First-principles data

Formula; Space group; Case; Theory; Atomic volume [Å^3/atom]; measured
DyYbHf; P4/nmm; -; r2SCAN meta-GGA; 28.0; -
monoclinic NbSe3; P21/m; spin-restricted; r2SCAN+rVV10; 21.8; -
cubic Bi2Mo2O7; Fd-3m; -; r2SCAN+rVV10; 13.0; -
hexagonal TiB4; P63/mmc; -; r2SCAN meta-GGA; 8.3; -
ZrNb2O5; P21/c; -; r2SCAN+rVV10; 11.2; -
rhombohedral Mn2Co3Ge; R-3m; -; r2SCAN meta-GGA; 12.9; -
orthorhombic AgPdNbO4; Imm2; -; r2SCAN meta-GGA; 12.8; -
PbSi6; P-3m1; -; r2SCAN meta-GGA; 21.9; -
SrLa2GeO6; C2/m; no spin; r2SCAN+U; 14.0; -
LiMgZnCoMn2O8; P43; -; HSE06 hybrid DFT; 9.7; -
monoclinic CsGa3Te8Cl12; Pm; -; r2SCAN+rVV10; 34.7; -
NaCl-type CrAs; -; -; r2SCAN+rVV10; 16.8; CrAs (Pnma): volume = 15.57 Å³/atom (diffraction)
trigonal NbAuSn2; P31; -; r2SCAN meta-GGA; 21.1; -
monoclinic FeGaO3; Cm; -; r2SCAN+U; 10.8; -
W2MoN5; Cm; -; r2SCAN meta-GGA; 10.5; -
orthorhombic Ag2TiWO6; Imma; spin-restricted; r2SCAN meta-GGA; 13.3; -
monoclinic Ca3Y2Sb4; Pc; -; r2SCAN meta-GGA; 30.1; -
Mo8O21; Pc; -; r2SCAN+U; 14.3; -
monoclinic NbPdS3; Pm; -; r2SCAN+rVV10; 19.1; -
tetragonal MgHf3Mo; P4/nmm; -; r2SCAN meta-GGA; 20.9; -
AgNi3Fe2O4(BO3)2; Pbam; -; HSE06 hybrid DFT; 9.8; -
tetragonal Cu2Zn3S4; P-4m2; -; r2SCAN+rVV10; 17.6; -
Ni5P4; R3m; -; r2SCAN meta-GGA; 11.9; Ni5P4 (P63mc): volume = 12.20 Å³/atom (293 K, diffraction)
rhombohedral Cu2HfO3; R3c; -; r2SCAN meta-GGA; 13.4; -